Computed values

| Crystal | Symmetry | Case | Method | Computed band gap [eV] | experiment |
|---|---|---|---|---|---|
| Ni6Cu2SnPb11 | #6 | - | hybrid DFT (HSE06) | 0.0 | - |
| VNiGa (11-20) | #187 | 4.1 Å film | DFT (r2SCAN) | 0.0 | - |
| YAgSe2 | #164 | - | hybrid DFT (HSE06) | 2.0 | - |
| LiCeCu2P2 | #164 | - | PBEsol+SOC | 0.0 | - |
| dipotassium peroxide (KO) | #64 | (110)-oriented surface, 4.8 Å film | hybrid DFT (HSE06) | 2.3 | - |
| ordered InSb2O4Br0.5Cl0.5 | #139 | - | hybrid DFT (HSE06) | 1.8 | - |
| ordered Ga0.2Al0.8P0.2As0.8 | #8 | - | hybrid DFT (HSE06) | 2.1 | - |
| Ag9Cu (110) | #47 | 6.9 Å film | hybrid DFT (HSE06) | 0.0 | - |
| titanium disulphide (TiS2) | #160 | - | HSE06+D3(BJ) | 0.6 | TiS2 (C6, P-3m1): optical gap = 0.7 eV (298 K, Ti1+xS2, x near 0) |
| Pt2AuSn6 (10-10) | #162 | 17.3 Å film | OFR2 | 0.0 | - |
| sodium nickel dioxide (NaNiO2) | #59 | - | hybrid DFT (HSE06) | 0.0 | - |
| AgZnGaTe3 (010) | #8 | 8.7 Å film | hybrid DFT (HSE06) | 2.2 | - |
| RuCo2Ni2 | #12 | - | hybrid DFT (HSE06) | 0.0 | - |
| ordered In0.25Al0.75P0.5As0.5 (11-20) | #160 | 10.0 Å film | HSE12+SOC | 1.8 | - |
| Sc2Cu2Bi | P4/mbm | (101) surface, 8.4 Å film | DFT-LDA | 0.0 | - |
| CrCo3 | #221 | - | rev-vdW-DF2 | 0.0 | - |
| Al2SnTe | #122 | - | hybrid DFT (HSE06) | 1.7 | - |
| BiSF | P3m1 | sheet, 1 layer | HSE06+D3 | 2.8 | - |
| In2AlTeSe2 | #8 | - | HSE06+D3 | 1.6 | - |
| ordered GaAs0.5Sb0.5 (110) | #31 | 8.1 Å film | hybrid DFT (HSE06) | 1.1 | bulk GaAs0.5Sb0.5 (alloy, F-43m): band gap = 0.81 eV |
| ordered Hf0.5Ti0.5Se1.75Te0.25 | #6 | 2D sheet, 2 layers | DFT-LDA | 0.0 | - |
| Cs2Rb2HgBi2 | #166 | - | DD-RSH-CAM | 1.2 | - |
| scandium sesquitelluride (Sc2Te3) | #148 | (11-20)-oriented surface, 7.0 Å film | hybrid DFT (HSE06) | 1.8 | - |
| Ba2Sr2P2O (100) | #139 | 4.8 Å film | DFT-LDA | 0.7 | - |
| ScRhAs | #189 | - | hybrid DFT (HSE06) | 0.0 | - |
| BaSr3Hf2Se8 | Pm | - | evGW@r2SCAN | 3.6 | - |
| Al4NP3 | R3m | (11-20) surface, 3.7 Å film | hybrid DFT (HSE06) | 3.1 | - |
| Nb2Se3 | #156 | 2D sheet, 2 layers | HISS | 0.0 | bulk Nb2Se3 (P21/m): band gap = 0 eV (a metal, no gap) |
| ZnWN2 | P63/mmc | (11-20) surface, 5.8 Å film | DFT (r2SCAN) | 0.3 | - |
| ZrRuCoGa (110) | #216 | 8.6 Å film | hybrid DFT (HSE06) | 0.0 | - |
| Hg3Zn2Te5 | R3m | (11-20) surface, 6.7 Å film | hybrid DFT (HSE06) | 1.7 | - |
| ZrInSn2 | P4/mmm | (110) surface, 5.5 Å film | DFT (PBEsol) | 0.0 | - |